| compound | symmetry | measured | method | remark | result |
|---|---|---|---|---|---|
| SrNbO2 | I4/mmm | - | r²SCAN | - | largest atomic magnetic moment 0.31 Bohr magnetons |
| VSr₃Sb₃ | Cmce | - | HSE | the magnetic order is undecided | largest atomic magnetic moment 2.20 Bohr magnetons; spontaneous magnetization 0.05 T; energetic preference for ferromagnetism over the lowest-lying alternative ordering -42 meV per magnetic atom |
| CrTaC | P4/nmm | - | r²SCAN | - | largest atomic magnetic moment 2.89 Bohr magnetons; spontaneous magnetization 0.00 T; absolute spin polarisation at the Fermi level 0.00 % |
| Mg2MoSe3 | P4/nmm | - | r²SCAN+rVV10 | the magnetic order is undecided | largest atomic magnetic moment 0.17 Bohr magnetons; spontaneous magnetization 0.02 T; absolute spin polarisation at the Fermi level 9 %; energetic preference for ferromagnetism over the lowest-lying alternative ordering 0.0 meV per magnetic atom |
| CoYC | Cmcm | - | r²SCAN | - | largest atomic magnetic moment 1.09 Bohr magnetons; spontaneous magnetization 0.29 T; absolute spin polarisation at the Fermi level 29 %; energetic preference for ferromagnetism over the lowest-lying alternative ordering 29.8 meV per magnetic atom |
| Rh₃FeCu₂O₇ | R3m | - | HSE | the magnetic order is undecided | largest atomic magnetic moment 3.70 Bohr magnetons; spontaneous magnetization 0.00 T; energetic preference for ferromagnetism over the lowest-lying alternative ordering -317 meV per magnetic atom |
| Fe₁₄O₂₁·3H₂O | C2 | - | r²SCAN+U+rVV10 | - | largest atomic magnetic moment 3.94 Bohr magnetons; spontaneous magnetization 0.00 T; energetic preference for ferromagnetism over the lowest-lying alternative ordering -255.7 meV per magnetic atom |
| ω-titanium | - | - | r²SCAN | the magnetic order is undecided | largest atomic magnetic moment 0.46 Bohr magnetons; spontaneous magnetization 0.05 T; absolute spin polarisation at the Fermi level 9 %; energetic preference for ferromagnetism over the lowest-lying alternative ordering -1.3 meV per magnetic atom |
| TiSc₂Na₂KSe₆ | P1̄ | - | r²SCAN | the magnetic order is undecided | largest atomic magnetic moment 0.87 Bohr magnetons; spontaneous magnetization 0.04 T; absolute spin polarisation at the Fermi level 100 %; energetic preference for ferromagnetism over the lowest-lying alternative ordering 0.0 meV per magnetic atom |
| YCoB₂O₆ | C2/c | - | r²SCAN+U | - | largest atomic magnetic moment 3.00 Bohr magnetons; spontaneous magnetization 0.00 T; energetic preference for ferromagnetism over the lowest-lying alternative ordering -22 meV per magnetic atom |
| MnCoGa2 | P4/mmm | MnCoGa2 (Fm-3m): saturation moment per atom = 0.335 μB (5 K, magnetometry) | r²SCAN | - | largest atomic magnetic moment 3.32 Bohr magnetons; spontaneous magnetization 0.59 T; absolute spin polarisation at the Fermi level 14 %; energetic preference for ferromagnetism over the lowest-lying alternative ordering 27 meV per magnetic atom |
| Sn₂CrO₆ | P2₁/c | - | r²SCAN+U+rVV10 | the magnetic order is undecided | largest atomic magnetic moment 1.93 Bohr magnetons |
| GaFeMg | Cmcm | - | r²SCAN | - | largest atomic magnetic moment 2.67 Bohr magnetons; spontaneous magnetization 0.00 T; absolute spin polarisation at the Fermi level 0.00 %; energetic preference for ferromagnetism over the lowest-lying alternative ordering -72 meV per magnetic atom |
| CrTe | P4/nmm | CrTe (NiAs type, P63/mmc): ordered moment = 2.45 μB (for Cr); CrTe (P63/mmc): saturation magnetisation = 0.302 T (298 K) | r²SCAN+rVV10 | - | largest atomic magnetic moment 3.31 Bohr magnetons; spontaneous magnetization 0.00 T; absolute spin polarisation at the Fermi level 0.00 %; energetic preference for ferromagnetism over the lowest-lying alternative ordering -16 meV per magnetic atom |
| HfY₂Si | I4/mmm | - | r²SCAN | - | largest atomic magnetic moment 0.18 Bohr magnetons; spontaneous magnetization 0.00 T; absolute spin polarisation at the Fermi level 0.00 %; energetic preference for ferromagnetism over the lowest-lying alternative ordering -8 meV per magnetic atom |
| CeClF | P4₂/mmc | - | r²SCAN+U | - | largest atomic magnetic moment 1.34 Bohr magnetons; spontaneous magnetization 0.00 T; absolute spin polarisation at the Fermi level 0.00 %; energetic preference for ferromagnetism over the lowest-lying alternative ordering -6 meV per magnetic atom |
| Rh₃NiY₂Ge₄ | P4̄m2 | - | r²SCAN | the magnetic order is undecided | largest atomic magnetic moment 0.52 Bohr magnetons; spontaneous magnetization 0.07 T; absolute spin polarisation at the Fermi level 10 %; energetic preference for ferromagnetism over the lowest-lying alternative ordering 2 meV per magnetic atom |
| Hf2V5Ni3 | Pmma | - | r²SCAN | the magnetic order is undecided | largest atomic magnetic moment 0.99 Bohr magnetons; spontaneous magnetization 0.00 T; absolute spin polarisation at the Fermi level 0.00 % |
| PrCoGa2 | Cmmm | - | r²SCAN | 4f moments left out | largest atomic magnetic moment 1.37 Bohr magnetons; spontaneous magnetization 0.00 T; absolute spin polarisation at the Fermi level 0.00 %; energetic preference for ferromagnetism over the lowest-lying alternative ordering -76 meV per magnetic atom |
| Cu₃NiCo | R3m | - | r²SCAN | the magnetic order is undecided | largest atomic magnetic moment 1.99 Bohr magnetons; spontaneous magnetization 0.53 T; absolute spin polarisation at the Fermi level 48 %; energetic preference for ferromagnetism over the lowest-lying alternative ordering 0.0 meV per magnetic atom |
| NiFeMn₂B₄ | Pmma | - | r²SCAN | the magnetic order is undecided | largest atomic magnetic moment 2.51 Bohr magnetons; spontaneous magnetization 1.19 T; absolute spin polarisation at the Fermi level 22 %; energetic preference for ferromagnetism over the lowest-lying alternative ordering 2 meV per magnetic atom |
| VCu₃S₃ | Imm2 | - | r²SCAN+rVV10 | - | largest atomic magnetic moment 1.65 Bohr magnetons; spontaneous magnetization 0.20 T; absolute spin polarisation at the Fermi level 100 %; energetic preference for ferromagnetism over the lowest-lying alternative ordering 11 meV per magnetic atom |
| V₂SiO₅ | Fddd | - | r²SCAN+U | - | largest atomic magnetic moment 1.48 Bohr magnetons; spontaneous magnetization 0.00 T; energetic preference for ferromagnetism over the lowest-lying alternative ordering -101 meV per magnetic atom |
| MnCuO₂ | C2/c | MnCuO2 (triclinic low-temperature crednerite (C-1 setting), P-1): ordered moment = 3.03 μB (for Mn, 4 K, neutron powder diffraction) | r²SCAN+U | - | largest atomic magnetic moment 3.37 Bohr magnetons; spontaneous magnetization 0.00 T; energetic preference for ferromagnetism over the lowest-lying alternative ordering -36.6 meV per magnetic atom |